Calculated properties

Crystal	Space group	experimental value	Theory	Cell volume per atom [Å³/atom]
Na$_2$La$_2$Sb$_2$O	#44	-	DFT (PBE)	27
chalcopyrite silver selenogallate	-	volume = 24.26 Å³/atom (diffraction)	DFT (PBEsol)	24